Computed values

Q: What does r2SCAN give for MgCrB4 [Pbam]?
A: The bulk modulus is 179 GPa.

Q: What does r2SCAN+rVV10 give for LaPdSb3 [Pbcm]?
A: The field gradient Vzz (Pd) is 0.81 ×10²¹ V/m², the field gradient's asymmetry (Pd) is 0.25, the quadrupole coupling size (Pd) is 12.9 MHz and the highest NQR line (Pd) is 3.81 MHz.

Q: What does r2SCAN give for orthorhombic Na2Pd3O4 [Immm]?
A: The gap slope with pressure is 17.8 meV/GPa, the calculated gap slope with log volume is -1.74 eV, the calculated least direct gap slope with log volume is -1.77 eV and the hydrostatic bulk modulus is 97.8 GPa.

Task: estimate the r2SCAN+rVV10 result for Cs3RbMo2S8 [P-3m1].
Answer: nearest neighbours (Mo–S) 2.16 Å, nearest neighbours (Rb–S) 3.13 Å and nearest neighbours (Cs–S) 3.47 Å

Q: What does r2SCAN give for NbAg2Au8 [C2/m]?
A: The interband ε2 (3 eV) is 12 and the interband ε2 (5 eV) is 5.7.

Q: What does r2SCAN give for Y2Ni4AlGe3 [P-4m2]?
A: The plasma frequency is 4.44 eV, the rms Fermi velocity is 4.59 ×10⁵ m/s, the resistivity times mean free path is 12.0 ×10⁻¹⁶ Ω m², the lowest plasma frequency is 3.40 eV, the highest plasma frequency is 4.87 eV and the resistivity times mean free path along best axis is 9.90 ×10⁻¹⁶ Ω m².

Task: estimate the r2SCAN+U result for monoclinic Bi3NiMn2O9 [C2/c].
Answer: plasma frequency 1.15 eV, rms Fermi velocity 2.80 ×10⁵ m/s, resistivity times mean free path 111 ×10⁻¹⁶ Ω m², lowest plasma frequency 0.31 eV, highest plasma frequency 1.66 eV and resistivity times mean free path along best axis 55.7 ×10⁻¹⁶ Ω m²

Task: estimate the r2SCAN result for tetragonal LaTcNiSi2 [I-4m2].
Answer: interband ε2 (3 eV) 11 and interband ε2 (5 eV) 8.2

Q: What does r2SCAN give for rhombohedral Ba2CaB6O12 [R-3c]?
A: The gap slope with pressure is 93.7 meV/GPa, the calculated gap slope with log volume is -4.54 eV, the calculated least direct gap slope with log volume is -4.73 eV and the hydrostatic bulk modulus is 48.4 GPa.

Q: What does r2SCAN give for Sm2Pd2In [P4/mbm]?
A: The states at the Fermi level is 0.54 per eV per atom.

Q: What does r2SCAN+rVV10 give for Y4SiTeSe2 [P2/m]?
A: The electrons per atom (filled shells, Y 4d) is 2.1, the electrons per atom (filled shells, Si 3p) is 3.3, the band centre from the Fermi level (filled shells, Si 3p) is -2.04 eV, the electrons per atom (filled shells, Te 5s) is 1.6, the band centre from the Fermi level (filled shells, Te 5s) is -12.74 eV and the electrons per atom (filled shells, Te 5p) is 4.5.

Task: estimate the r2SCAN result for orthorhombic sodium bis(oxalato)borate [Cmcm].
Answer: volume 11.6 Å³/atom
In experiments on it, the volume is 11.74 Å³/atom (295 K, diffraction).

Task: estimate the r2SCAN result for orthorhombic BaGa2O3S [Imm2].
Answer: bulk modulus 70 GPa

Q: What does r2SCAN give for rhombohedral LaAgAu4Ga2 [R-3m]?
A: The mean Bader charge (La) is 1.73 e, the mean Bader charge (Ag) is 0.18 e, the mean Bader charge (Au) is -0.74 e and the mean Bader charge (Ga) is 0.53 e.

Q: What does r2SCAN+rVV10 give for KSrCuI4 [P21/m]?
A: The volume is 37.0 Å³/atom.

Task: estimate the r2SCAN+SOC result for triclinic C24H26N2O2Si2 [P-1].
Answer: valence spin splitting 0.00 meV, valence spin splitting coefficient α 0.00 eV Å, conduction spin splitting 0.00 meV and conduction spin splitting coefficient α 0.00 eV Å